With DD-r2SCANH with spin-orbit coupling, we obtain for the cesium thorium chloride Cs$_2$ThCl$_6$ (P$\bar{3}$m1) a theoretical band gap of 8.1 eV.
With r2SCAN meta-GGA, we obtain for CsSnO2F (P4/mmm) a density of 6.55 g/cm3, an energy relative to competing phases of 303 meV per atom, a cohesive energy (E$_{coh}$) of 4.06 eV per atom and a total density of states (TDOS) at E$_F$ of 0.04 per eV per atom.
Calculations on the barium copper tin sulfide BaCu$_2$SnS$_4$ (Ama2) with HSE06 hybrid DFT yield a theoretical minimum direct band gap of 1.99 eV. Measurements on BaCu2SnS4 (trigonal, P31) find a band gap of 1.96 eV.
Calculations on the barium hafnium nitride BaHfN$_2$ (P4/nmm) with HSE06 hybrid DFT yield a theoretical band gap of 2.3 eV. As measured, it has a band gap of 2.17 eV (polycrystal, optical absorption edge).
With r2SCAN meta-GGA, we obtain for intermetallic YMgAu$_2$ (Fm$\bar{3}$m) a magnetic moment of 0.0 μB per atom.
With r2SCAN+rVV10, we obtain for OsCs$_2$Cl$_4$F$_2$ (I4/mmm) a site magnetic moment (max.) of 0.96 Bohr magnetons, a μ_0M_s of 0.00 T and an energy by which FM order is favored over the best competing order of -1 meV per magnetic atom.
Calculations on PdCrTe2 (P-3m1) with r2SCAN meta-GGA yield a volume per atom of 22 Å^3/atom.
With DFT (PBE), we obtain for YCuSn (P63mc) a density of 6.88 g/cm3, an energy relative to competing phases of -72 meV per atom, a cohesive energy (E$_{coh}$) of 4.25 eV per atom and a total density of states (TDOS) at E$_F$ of 0.15 per eV per atom.
With r2SCAN+rVV10, we obtain for the cesium cadmium iodide Cs$_2$CdI$_4$ (I$\bar{4}$2m) a theoretical volume deformation potential a$_V$ of the bandgap of 0.22 eV, a pressure derivative of the band gap of -25.8 meV per GPa and a theoretical dE_g^dir/d ln V of 0.22 eV.
Calculations on the lutetium hafnium sulfide LuHfS$_2$ (P6$_3$/mmc) with DFT (PBE) yield an E$_f$ of -1.6 eV per atom.
With r2SCAN meta-GGA, we obtain for the mercury zinc tungsten oxide Hg$_2$ZnWO$_6$ (R$\bar{3}$) a magnetic moment of 0.0 μB per atom.
Calculations on the cesium silver telluride CsAgTe (I4/mmm) with r2SCAN+rVV10 yield an E$_f$ of -0.6 eV per atom.
With r2SCAN+D4, we obtain for GaOI (P4/nmm) a volume per atom of 22 Å^3/atom.
With r2SCAN+rVV10, we obtain for LiOH·H$_2$O (Cm) a theoretical band gap of 5.3 eV.
Calculations on RuSi$_4$P$_4$ (P1) with r2SCAN+rVV10 yield a magnetic moment of 0.0 μB per atom.
With r2SCAN+rVV10, we obtain for the potassium lithium scandium selenide KLiSc$_2$Se$_4$ (R$\bar{3}$m) a mass of selenium liberated in step 1 relative to initial sample mass of 7.0 %.